| Formula | Symmetry | Case | Functional | Remark | Result | observed |
|---|---|---|---|---|---|---|
| CaGe2O5 | P-1 | As substituting for Ge (site 3 of 3), 1 in 8 | DD-RSH-CAM | doubtful | calculated widest DOS gap near the Fermi level EF 2.836 eV | - |
| rhombohedral GaInO4Zn | No. 160 | - | mBEEF | - | calculated widest DOS gap near the Fermi level EF 1.912 eV; calculated E_LUMO − E_HOMO 1.912 eV | GaInO4Zn (R-3m): band gap = 3.5 eV (single crystal) |
| orthorhombic As3In5P2 | No. 22 | substitutional Sn impurity at the As site (SnAs) (site 2 of 2), 1/9 substitution | HSE06 | - | calculated widest DOS gap near the Fermi level EF 0.305 eV; calculated E_LUMO − E_HOMO 0.000 eV | As3In5P2 (alloy, F-43m): band gap = 0.79 eV (film, 77 K, photoluminescence) |
| triclinic Na2Pb2S3 | No. 2 | - | BLYP | - | calculated widest DOS gap near the Fermi level EF 1.310 eV; calculated E_LUMO − E_HOMO 1.310 eV | - |
| triclinic Bi3S2SbTe4 | No. 1 | - | r²SCAN+D3(BJ) | - | calculated widest DOS gap near the Fermi level EF 0.531 eV; calculated E_LUMO − E_HOMO 0.531 eV | - |
| wolframite-type O4ScTa | No. 13 | substitutional Au impurity at the Sc site (AuSc), 1/4 substitution | optB88-vdW | - | calculated widest DOS gap near the Fermi level EF 2.006 eV; calculated E_LUMO − E_HOMO 0.035 eV | - |
| tetragonal CdGe2MgP4 | No. 82 | substitutional Ag impurity at the Cd site (AgCd), 1/5 substitution | HSE06 | doubtful: the moment doesn't fit the electron count, so bands are partly filled on this k-mesh | calculated widest DOS gap near the Fermi level EF 1.457 eV; calculated E_LUMO − E_HOMO 0.000 eV; net μ_spin per cell 0.750 Bohr magnetons; maximum local spin moment 0.107 Bohr magnetons | - |
| CdHg3S4 | Pmn21 | - | HSE06 | - | calculated widest DOS gap near the Fermi level EF 0.874 eV; calculated E_LUMO − E_HOMO 0.874 eV | - |
| Cd5HgSe4Te2 | P3m1 | - | HSE06 | - | calculated widest DOS gap near the Fermi level EF 0.562 eV; calculated E_LUMO − E_HOMO 0.562 eV | - |
| monoclinic Ge2InKO6 | No. 15 | substitutional P impurity at the O site (PO) (site 2 of 3), 1/24 substitution | HSE06 | - | calculated widest DOS gap near the Fermi level EF 2.363 eV; calculated E_LUMO − E_HOMO 2.363 eV; net μ_spin per cell 1 Bohr magnetons; maximum local spin moment 0.442 Bohr magnetons | - |
| monoclinic AlGaIn2Sb4 | No. 6 | - | HSE06 | - | calculated widest DOS gap near the Fermi level EF 0.584 eV; calculated E_LUMO − E_HOMO 0.584 eV | - |
| orthorhombic CdSTe3Zn3 | No. 25 | neutral S-on-Te antisite (STe) (next to 1 Cd and 3 Zn), 32-atom simulation cell | DD-RSH-CAM | - | calculated widest DOS gap near the Fermi level EF 1.704 eV; calculated E_LUMO − E_HOMO 1.704 eV | - |
| tetragonal Cs2H4Mg | No. 139 | neutral Cs vacancy defect (VCs), 63-atom simulation cell | r²SCAN+rVV10 | - | calculated widest DOS gap near the Fermi level EF 3.553 eV; calculated E_LUMO − E_HOMO 0.000 eV | - |
| monoclinic HfO4V | No. 13 | neutral Li at an interstitial site (Li_{i}), 24-atom simulation cell | SCAN0 | doubtful | calculated widest DOS gap near the Fermi level EF 2.515 eV; calculated E_LUMO − E_HOMO 2.515 eV | - |
| triclinic BiNbO4 | - | substitutional Zn impurity at the Bi site (ZnBi) (6-fold site), 1/4 substitution | PBEsol | doubtful: the moment doesn't fit the electron count, so bands are partly filled on this k-mesh | calculated widest DOS gap near the Fermi level EF 2.279 eV; calculated E_LUMO − E_HOMO 0.000 eV | BiNbO4 (P-1): optical gap = 3.36 eV (at an unstated temperature, by diffuse reflectance, on a polycrystal) |
| orthorhombic AlAs4Ga3 | No. 25 | substitutional Ge impurity at the Ga site (GeGa) (site 2 of 2), 1/12 substitution | PBEsol | - | calculated widest DOS gap near the Fermi level EF 0.518 eV; calculated E_LUMO − E_HOMO 0.000 eV | Ga0.75Al0.25As (alloy, F-43m): band gap = 1.81 eV (film, 300 K, direct, reflectivity) |
| tetragonal Cl2CsLi | No. 129 | - | optB88-vdW | - | calculated widest DOS gap near the Fermi level EF 5.111 eV; calculated E_LUMO − E_HOMO 5.111 eV | - |
| SiO2 | P1 | Nb substituting for Si (site 2 of 4), 12.5% Nb | HSE06 | - | calculated widest DOS gap near the Fermi level EF 4.037 eV; calculated E_LUMO − E_HOMO 2.693 eV; net μ_spin per cell 1 Bohr magnetons | undoped SiO2 (phase not stated): band gap = 9.0 eV (300 K) |
| orthorhombic BaF4Mg | No. 63 | substitutional Cu impurity at the Mg site (CuMg), 1/4 substitution | HISS | - | calculated widest DOS gap near the Fermi level EF 6.427 eV; calculated E_LUMO − E_HOMO 6.427 eV; net μ_spin per cell 1 Bohr magnetons; maximum local spin moment 0.861 Bohr magnetons | undoped BaF4Mg (Cmc21): optical gap = 9.5 eV (absorption onset from transmission and excitation spectra) |
| orthorhombic CdSe2Zn | No. 31 | neutral Cd vacancy defect (VCd), 32-atom simulation cell | HSE06 | doubtful: the moment doesn't fit the electron count, so bands are partly filled on this k-mesh | calculated widest DOS gap near the Fermi level EF 1.482 eV; calculated E_LUMO − E_HOMO 0.000 eV; net μ_spin per cell 1.503 Bohr magnetons; maximum local spin moment 0.229 Bohr magnetons | undoped CdSe2Zn (alloy, F-43m): band gap = 2.1 eV (experimental value quoted from Adachi's 2009 compilation) |
| triclinic Se3TeW2 | No. 1 | substitutional As impurity at the Se site (AsSe) (site 6 of 6), 1/12 substitution | HSE06+D3(BJ) | - | calculated widest DOS gap near the Fermi level EF 0.997 eV; calculated E_LUMO − E_HOMO 0.000 eV | - |
| BaCuP2O7 | P-1 | Lu substituting for Ba, 1 in 4 | HSE12 | - | calculated widest DOS gap near the Fermi level EF 1.771 eV; calculated E_LUMO − E_HOMO 0.399 eV; net μ_spin per cell 3 Bohr magnetons; maximum local spin moment 0.819 Bohr magnetons | - |
| trigonal Mg2O4Si | No. 164 | substitutional Pd impurity at the Mg site (PdMg) (site 1 of 2), 1/8 substitution | DD-r²SCANH | - | calculated widest DOS gap near the Fermi level EF 5.953 eV; calculated E_LUMO − E_HOMO 5.953 eV; net μ_spin per cell 2 Bohr magnetons; maximum local spin moment 1.634 Bohr magnetons | undoped Mg2O4Si (forsterite, Pnma): band gap = 7.8 eV |
| monoclinic GaNbO4 | No. 12 | - | optB88-vdW | - | calculated widest DOS gap near the Fermi level EF 3.638 eV; calculated E_LUMO − E_HOMO 3.638 eV | - |
| Sr2LuBiO6 | R-3 | W substituting for Bi, 1 in 4 | r²SCAN | doubtful: two programs disagree under PBEsol | calculated widest DOS gap near the Fermi level EF 2.076 eV | - |
| α-NiMoO4 | C2/m | Ta substituting for Ni (site 1 of 2), 1 in 4 | vdW-DF-cx | doubtful: the moment doesn't fit the electron count, so bands are partly filled on this k-mesh | calculated widest DOS gap near the Fermi level EF 0.342 eV; calculated E_LUMO − E_HOMO 0.000 eV | undoped NiMoO4 (monoclinic alpha-NiMoO4, C2/m): band gap = 2.35 eV (powder, UV-Vis absorption) |
| Ruddlesden-Popper Al2Gd2O7Sr | - | - | HISS | - | calculated widest DOS gap near the Fermi level EF 5.897 eV; calculated E_LUMO − E_HOMO 5.897 eV; maximum local spin moment 6.923 Bohr magnetons | - |
| Li4NpO5 | I4/m | neutral O vacancy (next to 4 Li and 2 Np), 30-atom cell | HISS | doubtful | calculated widest DOS gap near the Fermi level EF 2.346 eV | - |
| altaite (PbTe) | - | substitutional Sn impurity at the Pb site (SnPb), 1/16 substitution | mBJ | - | calculated widest DOS gap near the Fermi level EF 0.964 eV; calculated E_LUMO − E_HOMO 0.964 eV | undoped PbTe (Fm-3m): band gap = 0.3 eV (approximate) |
| Ag2Al2S3Se | C2 | Cd substituting for Ag, 1 in 8 | PBEsol | doubtful: this method may have relaxed the cell to another structure than the given one | calculated widest DOS gap near the Fermi level EF 1.438 eV | - |
| trigonal Mo3S5Se | No. 156 | - | HSE06 | - | calculated widest DOS gap near the Fermi level EF 1.079 eV; calculated E_LUMO − E_HOMO 1.079 eV | - |
| trigonal Cd3Se2Te | No. 157 | substitutional Al impurity at the Cd site (AlCd) (next to 4 Se), 1/18 substitution | HSE06 | - | calculated widest DOS gap near the Fermi level EF 1.162 eV; calculated E_LUMO − E_HOMO 0.000 eV | - |